compound  space group  functional  result  experiment
Ba₃Sn₂P₄  #14  hybrid DFT (HSE06)  calculated minimum direct band gap 1.55 eV; calculated band gap with SOC 1.45 eV; calculated smallest direct gap including spin–orbit coupling (SOC) 1.55 eV  -
NaBaB₅O₉  #14  hybrid DFT (HSE06)  calculated minimum direct band gap 6.74 eV; calculated band gap with SOC 6.73 eV  -
Li₃As  #194  hybrid DFT (HSE06)  calculated minimum direct band gap 2.50 eV; calculated band gap with SOC 1.09 eV  -
gamma-TeO₂  -  hybrid DFT (HSE06)  calculated minimum direct band gap 4.46 eV; calculated band gap with SOC 4.11 eV; calculated smallest direct gap including spin–orbit coupling (SOC) 4.33 eV  TeO2 (P41212): optical gap = 3.69 eV (from a Tauc plot for an indirect gap, at room temperature, by diffuse reflectance, on a powder); TeO2 (alpha-TeO2 (paratellurite), P41212): smallest direct gap = 3.79 eV (powder, diffuse reflectance spectroscopy)
C₁₈H₂₆F₁₂HgN₂P₂S₂  #2  hybrid DFT (HSE06)  calculated minimum direct band gap 3.76 eV; calculated band gap with SOC 3.76 eV; calculated smallest direct gap including spin–orbit coupling (SOC) 3.76 eV  -
RbInMo2O8  Pnma  hybrid DFT (HSE06)  calculated minimum direct band gap 5.39 eV; calculated band gap with SOC 5.38 eV  -
LuCu2O4  I41/a  hybrid DFT (HSE06)  calculated minimum direct band gap 1.89 eV  -
RbTlNbBr6  C2/c  hybrid DFT (HSE06)  calculated minimum direct band gap 1.45 eV  -